First-principles data

At the revPBE level, pyrite-type manganese ditelluride (remark: in its own antiferromagnetic order) shows a magnetic moment per atom of 0.00 Bohr magnetons per atom. According to BEEF-vdW, copper sulfate (CuSO4) (Pnma) (remark: in its own antiferromagnetic order) has a magnetic moment per atom of 0.00 Bohr magnetons per atom. According to r2SCAN0, LiYbW2O8 (P2/c) has a magnetic moment per atom of 0.08 Bohr magnetons per atom. According to r2SCAN+D3, hexagonal pentatitanium trisilicide has a magnetic moment per atom of 0.00 Bohr magnetons per atom. According to HSEsol, berthierite (FeSb2S4) (remark: in its own antiferromagnetic order) has a magnetic moment per atom of 0.00 Bohr magnetons per atom. According to r2SCAN+D4, HoIr (Pm-3m) (remark: in its own antiferromagnetic order; 4f moments left out) has a magnetic moment per atom of 0.00 Bohr magnetons per atom. At the BLYP level, schafarzikite (FeSb2O4) (remark: in its own antiferromagnetic order) shows a magnetic moment per atom of 0.00 Bohr magnetons per atom. According to r2SCANh, platinum manganese (MnPt) (P4/mmm) (remark: in its own antiferromagnetic order) has a magnetic moment per atom of 0.00 Bohr magnetons per atom. At the optB86b-vdW level, half-Heusler titanium cobalt antimonide shows a magnetic moment per atom of 0.00 Bohr magnetons per atom. At the PBE+D3 level, spinel cobalt chromite (Fd-3m) (remark: D3 may have made this false) shows a magnetic moment per atom of 0.00 Bohr magnetons per atom. As measured, it has a net moment of 0.0114 μB/atom (the net moment of a conical spiral, on a single crystal). According to revPBE+D3, Heusler Ni2TiIn has a magnetic moment per atom of 0.00 Bohr magnetons per atom. At the LDA level, BaMn2P2 (I4/mmm) shows a magnetic moment per atom of 0.45 Bohr magnetons per atom. According to PBE, GaV4S8 (F-43m) has a magnetic moment per atom of 0.38 Bohr magnetons per atom. Experiment gives it a saturation moment per atom of 0.062 μB. According to revPBE+D3, Pb4FeSb6S14 (P21/c) (remark: D3 may have made this false; in its own antiferromagnetic order) has a magnetic moment per atom of 0.00 Bohr magnetons per atom. At the revPBE+D3 level, B2 TiFe shows a magnetic moment per atom of 0.00 Bohr magnetons per atom. According to SCAN, A15 Ti3Ir (Pm-3n) has a magnetic moment per atom of 0.10 Bohr magnetons per atom. According to vdW-DF2, Sr (Fm-3m) has a magnetic moment per atom of 0.00 Bohr magnetons per atom. At the PBE+D3 level, CsCl-type zirconium cobalt (remark: in its own antiferromagnetic order) shows a magnetic moment per atom of 0.00 Bohr magnetons per atom. At the HSE06 level, cerium tetraboride (CeB4) (P4/mbm) shows a magnetic moment per atom of 0.19 Bohr magnetons per atom. At the r2SCAN+D4 level, Cu12Sb4S13 (I-43m) shows a magnetic moment per atom of 0.07 Bohr magnetons per atom. According to HSE06+D3, cobalt tantalate (CoTa2O6) (P42/mnm) (remark: D3 may have made this false; in its own antiferromagnetic order) has a magnetic moment per atom of 0.00 Bohr magnetons per atom. According to revPBE, Zr3Al (Pm-3m) has a magnetic moment per atom of 0.00 Bohr magnetons per atom. According to rVV10, rutile nickel fluoride (P42/mnm) (remark: in its own antiferromagnetic order) has a magnetic moment per atom of 0.00 Bohr magnetons per atom. At the r2SCAN+rVV10 level, europium iron garnet (Eu3Fe5O12) (Ia-3d) shows a magnetic moment per atom of 0.65 Bohr magnetons per atom. Experimentally, it has a saturation moment per atom of 0.139 μB (garnet).